Computed values

Calculations on rhombohedral Ge1 N4 Si2 [R3m, #160] with r2SCANh yield a theoretical widest gap near the Fermi level of 3.911 eV and a theoretical gap between filled and empty levels of 3.911 eV.
With HSEsol, we obtain for substitutional aluminum on the germanium site (site 1 of 2) in monoclinic Ge1 N4 Si1 Sn1 [Pm, #6] (1 out of 4) a theoretical widest gap near the Fermi level of 1.877 eV, a theoretical gap between filled and empty levels of 0.000 eV, a net spin moment of the cell of 1 μB and a largest spin moment on one atom of 0.290 μB.
Calculations on tetragonal Al1 N4 Sc3 [P4/mmm, #123] with HSEsol yield a theoretical widest gap near the Fermi level of 1.019 eV and a theoretical gap between filled and empty levels of 1.019 eV.
Calculations on MgZnO2 [P3m1] with HSE06@PBE yield a theoretical widest gap near the Fermi level of 3.468 eV and a theoretical gap between filled and empty levels of 3.468 eV. Experimentally, MgZnO2 (alloy, P63mc) has a band gap of 4.5 eV (film).
With GGA-PBE, we obtain for the neutral oxygen self-interstitial in orthorhombic hafnium silicate (HfSiO4) [Pmn21, #31] (supercell size: 48 atoms) a theoretical widest gap near the Fermi level of 2.741 eV and a theoretical gap between filled and empty levels of 2.741 eV. Measurements on undoped HfSiO4 (amorphous) find a band gap of 6.0 eV.
Calculations on orthorhombic Hg1 Mg3 O4 [Cmmm, #65] with r²SCAN yield a theoretical widest gap near the Fermi level of 1.107 eV and a theoretical gap between filled and empty levels of 1.107 eV.
Calculations on a neutral vacant oxygen site (site 3 of 3) in orthorhombic Ge1 O8 Si3 [Cmmm, #65] (supercell size: 48 atoms) with GGA-PBE yield a theoretical widest gap near the Fermi level of 2.634 eV and a theoretical gap between filled and empty levels of 2.634 eV.
Calculations on a neutral vacant sulfur site in wurtzite zinc sulfide ((0001)-oriented, in-plane biaxial strain of -0.5%, supercell size 36 atoms) with HSE03 yield a theoretical widest gap near the Fermi level of 3.055 eV and a theoretical gap between filled and empty levels of 3.055 eV. Measurements on undoped ZnS (2H, P63mc) find a band gap of 3.91 eV (2 K, gap at Gamma).